Simulation summary

[DFT (LDA)] ordered Sc0.6Ga0.4N (C2/m), (100) slab, 13.9 Å thick layer: valence band maximum below the vacuum level = 5.03 eV
[DFT-PBEsol] NbTaC (Cm), point defect P_{C} (site 2 of 2), P doping level: 11.1%: average DOS within approximately ±0.4 eV of the Fermi level = 0.405 states/eV per atom
[DFT-PBEsol] Al2GaAs3 (P3m1), neutral point defect V_{As} (next to 4 Al), 24-atom supercell, elemental reference states: E_f = 3.68 eV
[vdW-DF-cx] Co3FeZr2 (R-3m), point defect Na_{Zr}, Na doping level: 12.5%: average DOS within approximately ±0.4 eV of the Fermi level = 1.153 states/eV per atom, spin polarisation of the electronic states near the Fermi level = -23.65 %, total magnetic moment per cell = 13.16 Bohr magnetons, maximum spin magnetic moment on a single atom = 1.985 Bohr magnetons
[PET-OMat-S (machine-learned potential)] heazlewoodite (Ni3S2), (10-11) slab, 12.2 Å thick layer: surface energy per unit area = 0.70 J/m^2
[DFT-PBEsol] ScHo3N4 (Pm-3m) (remark: not the ground state): calculated energy gap between occupied and unoccupied states = 0.000 eV
[DFT-r2SCAN] alpha-GaAgO2 (R-3m), (11-20) slab, 7.5 Å thick layer: mean distance to the closest neighbouring atom = 1.953 Å, z_max − z_min of the slab's atomic positions = 6.068 Å, smallest interatomic separation = 1.836 Å
[DFT-PBE] Nb5Sb4 (I4/m), neutral point defect O_{i}, cell size N_atoms = 27: displacement d_max of the most displaced host atom = 0.277 Å
[PBE+D4] In2Ga2Sr (Imm2), (010) slab, 4.9 Å thick layer: average DOS within approximately ±0.2 eV of the Fermi level = 0.631 states/eV per atom
[BLYP] C40 NbSi2 (P6222): average DOS within approximately ±0.4 eV of the Fermi level = 0.322 states/eV per atom
[revPBE+D3(BJ)] ordered AlP0.5As0.5 (R3m), (11-20) slab, 6.0 Å thick layer: valence band maximum below the vacuum level = 5.32 eV
[WC] Ge3SSeTe (P3m1), (11-20) slab, 5.9 Å thick layer: calculated min. direct gap = 0.626 eV
[DFT-PBEsol] FeScHf5Sb2 (Amm2): heat of formation = -0.48 eV atom⁻¹
[rigid-ion Morse (force field)] lithium niobate-type TiMgO3: bulk modulus = 195 GPa [experiment: TiMgO3 (R-3): bulk modulus 161 GPa (single crystal, high-pressure single-crystal X-ray diffraction)]
[PBE+D3(BJ)] WSTe (P63mc), atomically thin sheet, 1 layer thick: energy of cleavage = 0.70 J/m^2
[AM05] Ti3TaSi4 (Pmmm), point defect Sn_{Si} (site 2 of 2), Sn doping level: 25%: average DOS within approximately ±0.4 eV of the Fermi level = 0.633 states/eV per atom